{"formula": "Mn2Co3Zn", "sg": "P-3m1", "xc": "r²SCAN", "density of states within about 0.4 eV of the Fermi level [states/eV per atom]": 0.932, "spin polarisation near the Fermi level [%]": 5.07, "largest spin moment on one atom [μB]": 2.827}
{"formula": "Li5MnPt6", "sg": "Immm", "case": "in the unit cell of Mg5MnPt6", "xc": "r²SCAN", "density of states within about 0.4 eV of the Fermi level [states/eV per atom]": 0.457, "spin polarisation near the Fermi level [%]": 13.79, "largest spin moment on one atom [μB]": 4.104}
{"formula": "HfNb2MoC4", "sg": "C2/m", "case": "-1.5% strain applied along the [001] axis", "xc": "vdW-DF-C09", "density of states within about 0.2 eV of the Fermi level [states/eV per atom]": 0.416, "energy relative to the unstrained cell [meV/atom]": 3.378, "uniaxial stress, positive in tension [GPa]": -6.622}
{"formula": "NbTa5Mo6", "sg": "Immm", "case": "[001]–[010] shear strain: +1.8%", "xc": "SevenNet-0 (machine-learned potential)", "energy relative to the unstrained cell [meV/atom]": 0.656, "shear stress [GPa]": 0.693}
{"formula": "Li2ZnTi3O8", "sg": "P213", "case": "+0.8% (001) biaxial strain", "xc": "r2SCAN50", "calculated band gap [eV]": 8.44}
{"formula": "Ti3Re4Si", "sg": "Pmmm", "xc": "r²SCAN", "density of states within about 0.2 eV of the Fermi level [states/eV per atom]": 0.782}
{"formula": "Mg4SSe2Te", "sg": "C222", "case": "P-4m2 atomic arrangement", "xc": "r²SCAN", "calculated band gap [eV]": 2.56}
{"formula": "Ba2InNbO6", "sg": "Fm-3m", "xc": "MACE-MPA-0+D3(BJ) (machine-learned potential)", "volume [Å³ per atom]": 14.6}
{"formula": "C8H5ClN4", "sg": "P-1", "lab value": "volume 11.48 Å³/atom (187 K, diffraction)", "xc": "HSE06+D3(BJ)", "volume [Å³ per atom]": 11.3}
{"formula": "ZnAl4As4S", "sg": "R3m", "case": "ε_biax = -3.6% in the (0001) plane, all other strains zero", "xc": "MS2", "mean electron mass [electron masses]": 0.33}
{"formula": "GaBPAs", "sg": "R3m", "case": "-1.2% (0001) biaxial strain", "xc": "r²SCAN", "energy relative to the unstrained cell [meV/atom]": 3.866, "mean in-plane stress, positive in tension [GPa]": -3.077}
{"formula": "V7Zn", "sg": "I4/mmm", "xc": "HSE06", "remark": "without LO-TO splitting", "top optical phonon [cm⁻¹]": 299}
{"formula": "CsCl-type RhAl", "xc": "HSEsol", "calculated band gap [eV]": 0.00}
{"formula": "SrSnO3", "sg": "Imma", "case": "-1% (100) biaxial strain", "lab value": "unstrained SrSnO3 (Pnma): band gap 4.0 eV (approximate value)", "xc": "LMBJ", "calculated band gap [eV]": 3.76}
{"formula": "C18H8N4Te2", "sg": "C2/m", "xc": "rVV10", "volume [Å³ per atom]": 11.0}
{"formula": "NpPd5Al2", "sg": "I4/mmm", "xc": "MVS", "remark": "not the ground state", "net moment [μB per atom]": 0.45}
{"formula": "BaZrSe3", "sg": "I4/mcm", "xc": "PBEsol", "remark": "doubtful: two programs disagree under PBEsol", "shear modulus (Hill average) [GPa]": 28.43, "Young's modulus (Hill average) [GPa]": 74.22, "elastic constant C44 [GPa]": 19.80, "Poisson's ratio (Hill average)": 0.305, "longitudinal speed of sound in a polycrystal [km/s]": 4.242, "transverse speed of sound in a polycrystal [km/s]": 2.245}
{"formula": "Ru3CuCo3", "sg": "R3m", "xc": "r²SCAN", "density of states within about 0.2 eV of the Fermi level [states/eV per atom]": 0.961, "spin polarisation near the Fermi level [%]": 1.78, "largest spin moment on one atom [μB]": 2.040}
{"formula": "BaCuTeF", "sg": "P4/nmm", "xc": "LDA", "hole mass (harmonic mean over directions) [m_e]": 0.469}
{"formula": "Pb2H3Cl", "sg": "P-3m1", "xc": "r²SCAN", "remark": "doubtful: the gap is so narrow that the bands may be inverted", "hole mass (harmonic mean over directions) [m_e]": 0.428}
{"formula": "NiCr2TiO6", "sg": "R3", "xc": "rigid-ion Morse (force field)", "lowest optical phonon at the zone centre (negative if imaginary) [cm⁻¹]": 198.8}
{"formula": "monoclinic benzene (C6H6)", "sg": "P21/c", "xc": "r2SCAN+D4", "calculated smallest direct gap [eV]": 4.641}
{"formula": "WCo5Pd2", "sg": "Fmmm", "xc": "r²SCAN", "net moment [μB per atom]": 0.88}
{"formula": "Sr2RuCuZn6", "sg": "C2/m", "case": "+1% (001) biaxial strain", "xc": "r²SCAN", "longest distance from Sr to its first shell of neighbours [Å]": 4.290, "strain normal to the (001) plane [%]": -1.198}
{"formula": "Tl2MnSnTe4", "sg": "I-42m", "lab value": "volume 31.72 Å³/atom (175 K, diffraction)", "xc": "MACE-MPA-0 (machine-learned potential)", "volume [Å³ per atom]": 34.3}
{"formula": "Al2GeS", "sg": "I-42d", "case": "under 6 GPa", "xc": "optB88-vdW", "mean electron mass [electron masses]": 0.30}
{"formula": "Ru2FeAl", "sg": "Fm-3m", "case": "-0.8% (110) biaxial strain", "xc": "MACE-MPA-0 (machine-learned potential)", "remark": "not the ground state", "volume [Å³ per atom]": 13.3}
{"formula": "Pb4CdS5", "sg": "I4/mmm", "xc": "PBEsol", "hole mass (harmonic mean over directions) [m_e]": 0.199, "median energy of the optical transitions [eV]": 2.900}
{"formula": "Ta3Ni", "sg": "Pm-3n", "xc": "r²SCAN", "density of states within about 0.2 eV of the Fermi level [states/eV per atom]": 0.925, "shear modulus (Hill average) [GPa]": 104.3, "Young's modulus (Hill average) [GPa]": 269.3, "elastic constant C11 [GPa]": 429.0, "elastic constant C12 [GPa]": 107.0, "elastic constant C44 [GPa]": 77.50}
{"formula": "TaIrP", "sg": "Pnma", "xc": "PET-MAD-S 1.6 (machine-learned potential)", "volume [Å³ per atom]": 14.3}
{"formula": "beta-SnS", "case": "+1.6% strain applied along the [010] axis", "lab value": "unstrained SnS (orthorhombic distorted rocksalt): band gap 1.1 eV", "xc": "TASK", "calculated band gap [eV]": 0.81}
{"formula": "dimorphite (As4S3)", "sg": "Pnma", "case": "-0.5% (001) biaxial strain", "xc": "r2SCAN+D3(BJ)", "mean electron mass [electron masses]": 1.00}